At the BEEF-vdW level, In$_{3}$Te$_{4}$ (R$\bar{3}$m) (+0.75% uniaxial strain parallel to [1$\bar{1}$00]) shows an atomic volume of 34 Å³/atom.
According to r²SCAN, CdHg$_{3}$SeS$_{2}$Te (Cm) has an atomic volume of 29 Å³/atom.
According to r²SCAN, Pb$_{3}$MgSe$_{2}$Te$_{2}$ (R3m) has an atomic volume of 30 Å³/atom.
At the GGA-PBEsol level, Al$_{3}$BN$_{2}$P$_{2}$ (P3m1) shows an atomic volume of 13 Å³/atom.
At the AM05 level, ZnSiF6 (R-3) shows an atomic volume of 11 Å³/atom.
According to optB88-vdW, Be$_{2}$Zn$_{2}$TeSe$_{3}$ (Pm) has an atomic volume of 22 Å³/atom.
According to GAM, RhGaS (Pmn2$_{1}$) has an atomic volume of 17 Å³/atom.
According to r²SCAN+rVV10, V₂SSeTe₂ (P3m1, #156) has an atomic volume of 23 Å³/atom.
According to GGA-PBEsol, rutile GeO$_{2}$ (+2% uniaxial strain parallel to [001]) has an atomic volume of 9 Å³/atom. Measurements on unstrained GeO2 (P42/mnm) find a volume of 9.21 Å³/atom (diffraction).
At the GGA-PBEsol level, PbMgSnS$_{3}$ (P3m1) shows an atomic volume of 22 Å³/atom.
At the GGA-PBEsol level, MnPt$_{7}$ (Fm$\bar{3}$m) (remark: not the ground state) shows an atomic volume of 15 Å³/atom.
According to r²SCAN, B$_{3}$As$_{2}$Sb (I$\bar{4}$m2) (under biaxial strain of -2% in the (001) plane) has an atomic volume of 15 Å³/atom.
At the r²SCAN level, Al$_{5}$P$_{2}$As$_{2}$Sb (R3m) shows an atomic volume of 23 Å³/atom.
According to r²SCAN+D3(BJ), LiTaF$_{6}$ (C2/m) has an atomic volume of 14 Å³/atom.
At the optPBE-vdW level, Ca$_{3}$Mg$_{2}$Cu$_{2}$P$_{4}$ (P$\bar{3}$m1) shows an atomic volume of 20 Å³/atom.
According to PET-OMat-S (machine-learned potential), NbAuLi (Cmme) (at 6 GPa) has an atomic volume of 15 Å³/atom.
At the SevenNet-0 (machine-learned potential) level, NiGaAl (F$\bar{4}$3m) shows an atomic volume of 15 Å³/atom.
At the GGA-PBEsol level, Al$_{2}$NP (Pmn2$_{1}$) (under biaxial strain of +1% in the (001) plane) shows an atomic volume of 15 Å³/atom.
At the HSE level, NbNi$_{4}$ (I4/m) shows an atomic volume of 12 Å³/atom.
According to r²SCAN, CdHg5Se2Te4 (Cm) has an atomic volume of 33 Å³/atom.
At the BEEF-vdW level, 1T-VSe$_{2}$ (P$\bar{3}$m1) (remark: doubtful: it relaxed to a cell whose proportions differ from the given one's by over 8%) shows an atomic volume of 22 Å³/atom.
According to GGA-PBEsol, Pd$_{2}$Cu (I4/mmm) has an atomic volume of 14 Å³/atom.
At the GGA-PBEsol level, Lu$_{2}$OSeF$_{2}$ (R$\bar{3}$m) (under biaxial strain of -2% in the (11$\bar{2}$0) plane) shows an atomic volume of 14 Å³/atom.
At the PET-OMat-S (machine-learned potential) level, beta-W (under biaxial strain of -0.75% in the (001) plane) shows an atomic volume of 16 Å³/atom. In the lab, unstrained W (Pm-3n) shows a volume of 16.42 Å³/atom (diffraction).